DFT results

We ran PBE+U on SnCrMnO4 in P2_12_12_1, No. 19 and found that its largest local magnetic moment (spin contribution) is 4.610 μ_B.
When PtS2 (platinum disulfide) in P-3m1, No. 164 is calculated with PBE+D3(BJ), the elastic modulus C44 is 49.11 GPa.
When cubic spinel germanium nitride is calculated with PBEsol, the a is 8.230 angstrom, the density is 6.529 g cm⁻³, the mean NN distance is 1.924 angstrom and the shortest interatomic distance involving Ge is 1.897 angstrom. Experiment gives Ge3N4 (Fd-3m) a = 8.213 Å (powder, X-ray diffraction) and a density of 6.57 g/cm³ (γ, spinel).
When Ti4ZnSnN2 in P-6m2 (+1% biaxial strain in the (0001) plane) is calculated with PET-OMAD-S (machine-learned potential), the strain energy is 2.225 meV atom⁻¹ and the mean in-plane stress (negative in compression) is 2.590 GPa.
When Si3CGe2 in P3m1, No. 156 (ε_biax = +1% in the (0001) plane) is calculated with PBEsol, the a is 3.679 angstrom, the cell length c is 9.077 angstrom, the density is 3.769 g cm⁻³, the mean NN distance is 2.160 angstrom, the shortest C–neighbor distance in the first coordination shell is 1.903 angstrom and the maximum distance from C to its first-shell neighbors is 1.903 angstrom.
We ran CHGNet 0.3.0 (machine-learned potential) on SnSiO4 in Cmmm, No. 65 (remark: without LO-TO splitting) and found that its ω_max(Γ) is 794 1/cm.
We ran RPBE on a sheet of MoO2 (+4% biaxial strain in its plane) and found that its valence band maximum below the vacuum level is 6.32 eV.
When HfPtS4 in P2/m is calculated with rev-vdW-DF2, the density is 6.837 g cm⁻³, the mean NN distance is 2.451 angstrom, the a is 5.744 angstrom, the lattice constant b is 3.601 angstrom, the cell length c is 5.896 angstrom and the interaxial angle β in the conventional cell is 92.11 degrees.
We ran PBE+D3(BJ) on TaSn3Se8 in P2/m, No. 10 (ε_biax = -0.5% in the (010) plane) and found that its cell volume per atom is 24.9 Å3/atom.
We ran PBE+U on Rb3FeSn2O7 in C2/c and found that its formation energy is -1.85 eV/atom.
When BaSrMg4P4 in P-3m1, No. 164 is calculated with PET-MAD-S 1.6 (machine-learned potential) (remark: without LO-TO splitting), the ω_max(Γ) is 365 1/cm.
We ran PBEsol on epsilon-iron monosilicide in P2_13, No. 198 (-4.5% [111] uniaxial strain) and found that its min. optical phonon freq. at Γ (imag. as negative) is 212.0 1/cm.
When HfMoNbSe6 in P3m1, No. 156 is calculated with rev-vdW-DF2, the density is 7.064 g cm⁻³, the mean NN distance is 2.612 angstrom, the a is 3.514 angstrom, the cell length c is 18.48 angstrom and the average nearest-neighbor distance at the 6-coordinate Mo site is 2.583 angstrom.
When Al4P3As in Cm (+3.6% biaxial strain in the (001) plane, other dimensions held) is calculated with PBE (remark: without LO-TO splitting), the ω_max(Γ) is 389 1/cm.
When Gd2V2Cr2P5 in Ibam, No. 72 is calculated with PBE+U, the cell volume per atom is 15.4 Å3/atom.
We ran PBEsol on GaB3N2As2 in P3m1, No. 156 (lattice fixed to that of GaB3N2P2) and found that its mean NN distance is 1.793 angstrom and its average nearest-neighbor distance at the 4-coordinate As site is 1.945 angstrom.
When a 2D slab of VS2 (vanadium disulfide) (biaxial strain ε∥ = +2%) is calculated with PBEsol+U, the electron affinity χ is 6.19 eV.
When SrZnOsO4 in I4mm, No. 107 (at a pressure of 3 GPa) is calculated with PBE, the electronic density of states near the Fermi level (within about 0.2 eV) is 0.421 states/eV per atom.
We ran LDA on HgCdSeTe in Pmm2, No. 25 and found that its min. optical phonon freq. at Γ (imag. as negative) is 22.94 1/cm.
When ZrTi2PdSi4 in Pm, No. 6 (-3% [010] uniaxial strain) is calculated with PBEsol, the a is 4.978 angstrom, the lattice constant b is 3.560 angstrom, the cell length c is 6.936 angstrom, the density is 5.482 g cm⁻³, the mean NN distance is 2.459 angstrom and the shortest Ti–neighbor distance in the first coordination shell is 2.519 angstrom.
When BiTe in R-3m (+0.75% biaxial strain in the (0001) plane) is calculated with PBE, the electronic density of states near the Fermi level (within about 0.2 eV) is 0.625 states/eV per atom.
When SnGeO2 in Pmn21 is calculated with rVV10, the computed Eg^dir is 2.034 eV.
We ran non-SCC DFTB+LJ (tight binding) on BN (boron nitride) in P6_3/mmc, No. 194 (remark: doubtful) and found that its hole conductivity effective mass (directional harmonic mean) is 0.967 m_e.
When Ga3AlO6 in R3 is calculated with PBE, the hole conductivity effective mass (directional harmonic mean) is 1.472 m_e.